{"formula": "delafossite CuScO2", "sg": "R-3m", "lab value": "optical gap = 3.88 eV (3-layer polytype, powder, UV-vis absorption spectra)", "xc": "HSEsol", "calculated smallest direct gap [eV]": 3.61, "density [g/cm^3]": 4.69, "signed distance to the hull of all other phases (positive above) [meV/atom]": -7}
{"formula": "AuInSe2", "sg": "I-42m", "xc": "HSE", "calculated smallest direct gap [eV]": 2.71, "calculated band gap with SOC [eV]": 2.23}
{"formula": "orthorhombic AlCa2F7", "sg": "Pnma", "xc": "HSE", "calculated smallest direct gap [eV]": 9.67}
{"formula": "orthorhombic SnAu2BaS4", "sg": "C2221", "xc": "HSE", "calculated smallest direct gap [eV]": 1.97, "calculated band gap with SOC [eV]": 1.57}
{"formula": "cubic HoSr2SbO6", "sg": "Fm-3m", "xc": "HSE", "remark": "4f levels left out", "calculated smallest direct gap [eV]": 5.46}
{"formula": "orthorhombic GaMg2SbN4", "sg": "Pmn21", "xc": "HSE", "calculated smallest direct gap [eV]": 2.64}
{"formula": "Ag2HgSiSe2S2", "sg": "C2", "xc": "HSE", "calculated smallest direct gap [eV]": 1.43}
{"formula": "hexagonal Al3BC", "sg": "P63cm", "xc": "HSEsol", "calculated smallest direct gap [eV]": 1.92, "density [g/cm^3]": 2.90, "signed distance to the hull of all other phases (positive above) [meV/atom]": -65}